compound; symmetry; system; method; remark; result; expt.
TiZrMg2O6; Pmm2; -; MACE-MPA-0+D3(BJ) (machine-learned potential); without LO-TO splitting; ω_max(Γ) 836 cm⁻¹; -
scandium orthotantalate (ScTaO4); P21; -; MACE-MPA-0 (machine-learned potential); -; volume per atom 11 Å³/atom; -
HfZrO4; P-4m2; -; TASK; -; theoretical lowest direct bandgap 5.606 eV; -
AlY2InN4; P3m1; P3m1 order with 10% unlike pairs; rSCAN; doubtful: it includes the strain energy of another functional's geometry; formation energy from the elements -1.2 eV per atom; -
schafarzikite-type MnSb2O4; -; -; DFT-r2SCAN; -; magnetization M 0.0 μ_B/atom; -
Sn2SSe; P4/mmm; +1.6% uniaxial strain along [100], other dimensions held; SevenNet-0 (machine-learned potential); -; "energy difference ΔE with respect to the unstrained lattice 1.595 meV atom⁻¹; stress along the uniaxial loading direction (positive for tension) 1.191 GPa"; -
CuO; F-43m; at 1 GPa; DFT-PBE; doubtful: it includes the strain energy of another functional's geometry; enthalpy relative to the P63/mmc phase -111.2 meV atom⁻¹; -
PtCu5Sn6; C2/m; +2% biaxial strain in the (001) plane; DFT-PBEsol; -; "D(E) averaged from about 0.4 eV below to about 0.4 eV above EF 0.344 states/eV per atom; energy difference ΔE with respect to the unstrained lattice 6.415 meV atom⁻¹; average in-plane normal stress (+ tensile, − compressive) 2.887 GPa"; -
ordered PbS0.5Se0.5; P4/mmm; -; WC; doubtful: the gap is so narrow that the bands may be crossed or inverted; theoretical energy gap 0.1 eV; PbS0.5Se0.5 (alloy, Fm-3m): band gap 0.33 eV (300 K)
Sr5Al9; R-3m; +1% biaxial strain in the (0001) plane; DFT-PBE; -; volume per atom 26 Å³/atom; unstrained Sr5Al9 (R-3m): volume 25.47 Å³/atom (diffraction)
Ba3HfTi2O9; Pmm2; +1.6% biaxial strain in the (001) plane; LAK; doubtful; directionally averaged hole effective mass (harmonic mean) 1.325 m0; -
Hf2PbSiO8; P3m1; at 8 GPa; DFT-PBEsol; -; "lattice constant a 5.821 Å; lattice parameter c 10.08 Å; density 4.044 g/cm^3; ⟨dNN⟩ 1.756 Å; average Pb-site bond length (4 nearest neighbors) 1.950 Å"; -
CuSnO2; -; atomically thin sheet, +3% uniaxial strain in its plane, at right angles to a shortest lattice vector; DFT (LDA); doubtful; D(E) averaged from about 0.2 eV below to about 0.2 eV above EF 0.312 states/eV per atom; -
Ti2N2FBr; -; sheet, +0.5% biaxial strain in its plane; DFT-PBEsol; without LO-TO splitting; ω_max(Γ) 633 cm⁻¹; -
NbZrF6; Fm-3m; on the lattice of ZrVF6; DFT-r2SCAN; -; "⟨dNN⟩ 2.033 Å; average Nb-site bond length (6 nearest neighbors) 2.042 Å"; -
W2Ta; I4/mmm; -; DFT-PBEsol; -; "basal-plane ρλ 9.241 10⁻¹⁶ Ω m²; ρλ along the c-axis 10.75 10⁻¹⁶ Ω m²"; -
PtSnS4; P2/m; -; DFT (LDA); -; theoretical energy gap 0.7 eV; -
Al2W3Ti3C4; P-3m1; -; PET-OMat-S (machine-learned potential); -; volume per atom 12 Å³/atom; -
Ge2SeTe; P3m1; -; PET-OMat-S (machine-learned potential); -; B0 33 GPa; Ge2SeTe (alloy, R3m): bulk modulus 43 GPa (synchrotron powder XRD in a diamond anvil cell)
NbZr5N6; C2/m; -; PET-MAD-S 1.6 (machine-learned potential); -; B0 217 GPa; -
InAlTi6C2; Pmma; -; DFT-PBEsol; -; volume per atom 15 Å³/atom; -
ordered Ge0.5Si0.5O2; I41md; -; DFT-PBE; -; volume per atom 9 Å³/atom; -
ordered Ga0.5Al0.5N; P3m1; +4.5% shear strain between [0001] and [1-100]; HSE06@PBE; -; theoretical lowest direct bandgap 3.792 eV; -
VNb2TaO10; Pm; +1.5% uniaxial strain along [100]; PBE+D3(BJ); doubtful; directionally averaged hole effective mass (harmonic mean) 2.094 m0; -
ordered MoSe0.5Te1.5; -; atomically thin sheet, +0.5% uniaxial strain in its plane, at right angles to a shortest lattice vector; Stillinger-Weber (force field); -; "energy difference ΔE with respect to the unstrained lattice 0.232 meV atom⁻¹; in-plane uniaxial stress (+ tensile, − compressive) 0.421 N/m"; -
InScO3; P3m1; -2.4% biaxial strain in the (11-20) plane; DFT-r2SCAN; -; electron effective mass 0.38 m0; -
Hf2SrPbO6; P4/mmm; -; DFT-PBEsol; doubtful; directionally averaged hole effective mass (harmonic mean) 0.532 m0; -
WTaS2Se2; P3m1; -1.5% biaxial strain in the (0001) plane; PBE+D3(BJ); -; "lattice constant a 3.240 Å; lattice parameter c 12.40 Å; density 8.640 g/cm^3; ⟨dNN⟩ 2.470 Å; shortest S–neighbor distance in the first coordination shell 2.415 Å; maximum distance from S to its first-shell neighbors 2.441 Å"; -
GaB2As2Sb; P3m1; -; DFT (LDA); -; volume per atom 18 Å³/atom; -
Zn2CdSnO4; Pm; -; MACE-MPA-0 (machine-learned potential); -; "VRH shear modulus G 12.39 GPa; E_Hill 35.06 GPa; Poisson's ratio from the Hill-averaged bulk and shear moduli 0.414; polycrystalline longitudinal sound velocity 3.751 km s⁻¹; vt (polycrystal) 1.434 km s⁻¹; θD from the mean sound velocity 197.8 K"; -
GaIn2LuO6; R3; -; DFT-PBE; -; "density 7.543 g/cm^3; ⟨dNN⟩ 2.081 Å; lattice constant a 5.471 Å"; -
KTlAl2F8; Cmmm; -; DFT-PBEsol; -; formation energy from the elements -3.2 eV per atom; -